Calculated properties

Experimentally, Pb2O3 (P21/c) has a volume of 15.28 Å³/atom (diffraction). At the PET-MAD-S 1.6 (machine-learned potential) level, Pb2O3 (Cmcm) shows an average volume per atom of 15.4 A^3/atom.

At the PBEsol level, O8VWZr2 (No. 65) ((001) plane strained biaxially by -1%) shows an average volume per atom of 11.7 A^3/atom.